Simulation summary

Crystal & Symmetry & System & Method & Atomic volume [Å^3/atom] & lab value \\
\hline
orthorhombic Ba$_2$SrTi$_3$O$_9$ & Amm2 & +2.4% biaxial strain in the (001) plane & DFT-PBEsol & 12.9 & - \\
FeO & Fm-3m & - & DFT (r2SCAN) & 9.7 & volume 10.12 Å³/atom (298 K, diffraction) \\
tetragonal Ru$_3$Rh$_2$Al$_5$ & P4/mmm & - & DFT-PBEsol & 13.1 & - \\
hexagonal LiBaAs & P-6m2 & -2.4% biaxial strain in the (0001) plane & RPBE & 27.6 & - \\
rhombohedral TiSi$_4$C$_5$ & R3m & -1% biaxial strain in the (0001) plane & DFT-PBEsol & 10.7 & - \\
tetragonal AgCuAl$_4$ & P4/mmm & - & DFT-PBE & 18.0 & - \\
Cs4Au6S5 & P31m & at 1 GPa & DFT-PBEsol & 30.1 & Cs4Au6S5 (P31m) at ambient pressure: volume 32.04 Å³/atom (diffraction) \\
orthorhombic Zr$_3$Ge$_3$N$_8$ & Imm2 & - & DFT-PBE & 12.5 & - \\
monoclinic CrMnB$_8$ & C2/m & +0.5% biaxial strain in the (001) plane & MACE-MPA-0 (machine-learned potential) & 7.5 & - \\
tetragonal BaTiO$_3$ & - & -0.5% biaxial strain in the (100) plane & WC & 12.6 & unstrained BaTiO3 (P4mm): volume 12.86 Å³/atom (diffraction) \\
orthorhombic LaAlZrO$_5$ & Amm2 & at 6 GPa & MACE-MPA-0 (machine-learned potential) & 15.0 & - \\
monoclinic ordered W$_{0.75}$Mo$_{0.25}$Si$_2$ & C2/m & at 4 GPa & SevenNet-0 (machine-learned potential) & 13.4 & - \\
tetragonal Ni$_6$SbTe$_2$ & I4mm & - & WC & 15.2 & - \\
monoclinic ZrNbMo$_2$N$_4$ & P2/m & -0.75% biaxial strain in the (001) plane & PET-OMat-S (machine-learned potential) & 10.8 & - \\
open-framework Si (Si24) & - & -2.25% biaxial strain in the (001) plane & PET-OMat-S (machine-learned potential) & 21.3 & unstrained Si (Fd-3m): volume 20.02 Å³/atom (300 K, diffraction) \\
cubic SrHfO$_3$ & - & - & DFT (LDA) & 13.4 & - \\
tetragonal NbAs & I4$_1$md & - & DFT-PBE & 17.9 & volume 17.39 Å³/atom (diffraction) \\
rhombohedral Ti$_2$TaWCo$_8$ & R3m & - & EAM (force field) & 13.0 & - \\
orthorhombic CsPbCl$_3$ & Pnma & - & PET-OMat-S (machine-learned potential) & 35.5 & CsPbCl3 (Pm-3m): volume 35.22 Å³/atom (diffraction) \\
orthorhombic CdGa$_2$As$_2$ & Cmmm & at 2 GPa & r2SCAN+D3(BJ) & 19.6 & - \\
trigonal ordered WS$_{0.75}$Se$_{1.25}$ & P3m1 & +0.75% uniaxial strain along [0001] & r2SCAN+rVV10 & 19.9 & - \\
rhombohedral Sr$_3$Mo$_2$O$_9$ & R-3c & at 3 GPa & DFT (LDA) & 12.1 & - \\
tetragonal ordered Cd$_{0.2}$Zn$_{0.8}$S & I-4m2 & - & Stillinger-Weber (force field) & 20.7 & - \\
monoclinic TaNb$_2$P$_3$ & Cm & - & DFT-PBEsol & 15.5 & - \\
zinc-blende ZnO & - & - & DFT-PBEsol & 11.7 & ZnO (P63mc): volume 11.90 Å³/atom (293 K, diffraction) \\
trigonal Ga$_2$AlAs$_2$Sb & P3m1 & - & PET-OMat-S (machine-learned potential) & 25.7 & - \\
elpasolite Cs$_2$AgBiBr$_6$ & - & - & DFT (r2SCAN) & 36.4 & - \\
hexagonal TaSe$_2$ & P6$_3$/mmc & - & vdW-DF-C09 & 21.8 & volume 21.58 Å³/atom (diffraction) \\
cubic TmNiP & F-43m & - & PET-OMat-S (machine-learned potential) & 17.0 & - \\
brookite TiO$_2$ & Pbca & - & DFT-PBEsol & 10.7 & volume 10.72 Å³/atom (diffraction) \\
L10 NiFe & - & +3% uniaxial strain along [001] & MACE-MPA-0 (machine-learned potential) & 11.5 & unstrained NiFe (P4/mmm): volume 11.49 Å³/atom (diffraction) \\
Li3Zn2SbO6 & C2/m & - & AM05 & 9.8 & - \\